First-principles data

Compound, Symmetry, System, Functional, Remark, Result, measured
hexagonal MnPtGa, -, -, r²SCAN+D4, -, spin moment of Mn 4.01 μB, -
Sm4GaSbS9, "Aea2, orthorhombic", -, optB88-vdW, -, lattice constant a 13.731 Å; lattice constant b 14.076 Å; lattice constant c 14.289 Å, "a = 13.64, b = 13.983, c = 14.166 Å (293 K, diffraction, on the paper's own axes)"
B1 dysprosium arsenide, -, -, rVV10, -, energy of formation -1.50 eV per atom, formation enthalpy -78.1 kcal/mol (NaCl structure)
K2B4O7, P-1, -, "PET-OMATPES (a learned potential that was trained on r²SCAN), at its own relaxed structure and not DFT's", -, volume 11.9 Å³ per atom, volume 11.92 Å³/atom (diffraction)
orthorhombic aluminum tungstate, -, -, r²SCAN+rVV10, the highest polar mode's, TO phonon at Γ 1062 cm⁻¹, -
Fe2B2O5 (iron pyroborate), "P-1, triclinic", -, HSE06+D3, D3 may have made this false, calculated least direct gap 3.59 eV, band gap 3.6 eV (absorption edge from diffuse reflectance)
Pb2O3 (lead sesquioxide), "P21/c, monoclinic", -, HSEsol, -, lattice constant a 7.524 Å; lattice constant b 5.597 Å; lattice constant c 7.781 Å; cell angle β 113.03 degrees, -
MoB-type tungsten monoboride, -, -, optB88-vdW, -, bulk modulus 339 GPa, "bulk modulus 381 GPa (powder, radial X-ray diffraction in a diamond anvil cell to 36 GPa)"
Tl6SI4, "P4/mnc, tetragonal", r2SCAN+rVV10 optimized structure, G0W0 from PBE, -, calculated least direct gap 2.41 eV, band gap 2.1 eV
Sr2Co2O5, "Ima2, orthorhombic", -, vdW-DF-cx, -, lattice constant a 16.140 Å; lattice constant b 5.365 Å; lattice constant c 5.300 Å, "a = 5.47, b = 5.574, c = 15.745 Å (brownmillerite, on the paper's own axes)"
rock-salt strontium selenide, "Fm-3m, cubic", r2SCAN+rVV10 optimized structure, hybrid DFT (HSE06), -, calculated band gap 3.07 eV, "band gap 3.81 eV (NaCl structure, 2 K, indirect, X-Gamma)"
TlTiO(PO4), Pna21, -, hybrid DFT (HSE06), -, energy of formation -2.46 eV per atom, -
C15 ScAl2, "Fd-3m, cubic", -, MS2, -, volume 17.9 Å³ per atom, -
magnesite (MgCO3), R-3c, -, BEEF-vdW, -, energy of formation -2.06 eV per atom, formation enthalpy -1095.8 kJ/mol (298 K)
berthierite (FeSb2S4), -, -, HSEsol, -, lattice constant a 11.382 Å; lattice constant b 3.746 Å; lattice constant c 14.143 Å, "a = 11.423, b = 3.765, c = 14.174 Å (diffraction, on the paper's own axes)"
rock-salt europium selenide, "Fm-3m, cubic", -, BLYP, -, bulk modulus 38 GPa, bulk modulus 52 GPa (cubic)
Ruddlesden-Popper strontium orthotitanate, "I4/mmm, tetragonal", -, revPBE+D3, -, volume 13.6 Å³ per atom, volume 13.58 Å³/atom (diffraction)
M'-YTaO4, P2/c, -, DFT (PBE), -, volume 12.6 Å³ per atom, volume 12.22 Å³/atom (diffraction)
weissbergite (TlSbS2), P-1, -, r²SCAN+D4, -, volume 27.5 Å³ per atom, volume 26.66 Å³/atom (diffraction)
CuAl2O4, Fd-3m, -, DFT (r2SCAN), in its own antiferromagnetic order, net moment 0.00 μB per atom, -
312 MAX phase Ti3GeC2, -, -, "PET-OMat, Reuss's bound at 300 K, on a structure that the potential relaxed and DFT didn't", -, bulk modulus 161 GPa, bulk modulus 169 GPa (sound velocities)
Cu2MgSiS4, "Pmn21, orthorhombic", -, PBE+D3, -, volume 18.3 Å³ per atom, "volume 18.83 Å³/atom (293 K, diffraction)"
RhSb3, Im-3, -, rev-vdW-DF2, -, lattice constant a 9.337 Å, "a = 9.232 Å (skutterudite, 298 K)"
cubic potassium tantalate, -, based on the r2SCAN crystal structure, G0W0 from r²SCAN, -, calculated least direct gap 4.69 eV, "smallest direct gap 4.15 eV (295 K, spectroscopic ellipsometry)"